DFT results

| compound | symmetry | case | method | volume [Å³/atom] | observed |
|---|---|---|---|---|---|
| sulvanite-type Cu3NbTe4 | P-43m, no. 215 | - | r2SCANh | 27 | - |
| CsMo3S3 | P63/m, no. 176 | - | r2SCAN meta-GGA | 24 | - |
| TiNi4Zn | Amm2, no. 38 | - | GGA-PBE | 12 | - |
| Na4CrSeBr3 | P4/nmm, no. 129 | - | r2SCAN meta-GGA | 24 | - |
| Pb2MgTeO6 | R3, no. 146 | - | r2SCAN meta-GGA | 13 | Pb2MgTeO6 (Fm-3m): volume = 12.72 Å³/atom (diffraction) |
| Li3CuCl4 | P-43m, no. 215 | - | r2SCAN meta-GGA | 20 | - |
| AgCoS2 | R-3m, no. 166 | - | r2SCAN+rVV10 | 17 | - |
| CsPd2P2 | Cmcm | no spin | r2SCAN+rVV10 | 24 | - |
| Hf3WN3 | P4/nmm | - | r2SCAN meta-GGA | 12 | - |
| SrCa(CO3)2 | P21/c, no. 14 | - | r2SCAN meta-GGA | 13 | SrCa(CO3)2 (Pmc21): volume = 12.24 Å³/atom (diffraction) |
| Cs4Fe3I5O24 | P2/m, no. 10 | - | r2SCAN+U | 15 | - |
| VO | P63/mmc, no. 194 | - | r2SCAN+U+rVV10 | 10 | VO (Fm-3m): volume = 8.74 Å³/atom (diffraction) |
| K2NaCrF6 | Fm-3m | - | GGA-PBE | 15 | volume = 14.17 Å³/atom (293 K, diffraction) |
| Cu3Co3O8 | C2221, no. 20 | - | r2SCAN meta-GGA | 10 | - |
| NaPt3SbTe5 | Cm, no. 8 | - | r2SCAN meta-GGA | 30 | - |
| calcite-type VBO3 | - | - | r2SCAN+U | 9 | volume = 8.64 Å³/atom (diffraction) |
| Ba2CoNbO6 | R-3m, no. 166 | - | r2SCAN meta-GGA | 13 | - |
| ErAlF6 | Imma, no. 74 | - | GGA-PBE | 19 | - |
| Ti8Co16Ga3Ge4C2 | R-3m, no. 166 | - | r2SCAN meta-GGA | 12 | - |
| Ba3Hf3O6(BO3)2 | P-62m | - | r2SCAN meta-GGA | 14 | - |
| Zr6NiTe2 | P-62m, no. 189 | - | GGA-PBE | 21 | - |
| TmMg8 | C2/m, no. 12 | - | r2SCAN meta-GGA | 24 | - |
| Zr6CuAs2 | P-62m, no. 189 | - | r2SCAN meta-GGA | 20 | - |
| La2Pd3Ge5 | Ibam, no. 72 | - | r2SCAN meta-GGA | 20 | - |
| Li2TcO3 | C2/m | - | r2SCAN meta-GGA | 9 | - |
| TbFe2H2 | I-4, no. 82 | - | GGA-PBE | 11 | - |
| Li2Pt3S4 | Immm, no. 71 | - | r2SCAN meta-GGA | 17 | - |
| Ba2LaOsO6 | R-3 | - | HSE06 hybrid DFT | 16 | - |
| V2O5 | Fdd2, no. 43 | - | r2SCAN+U | 18 | V2O5 (Pmmn): volume = 12.80 Å³/atom (292 K, diffraction) |
| Li2Sb | P-62m, no. 189 | - | GGA-PBE | 20 | Li2Sb (P-62c): volume = 19.83 Å³/atom (diffraction) |
| CePd6Sb | P63/mmc, no. 194 | - | r2SCAN meta-GGA | 17 | - |
| LiTi4MnBi2 | I4/mcm, no. 140 | - | r2SCAN meta-GGA | 18 | - |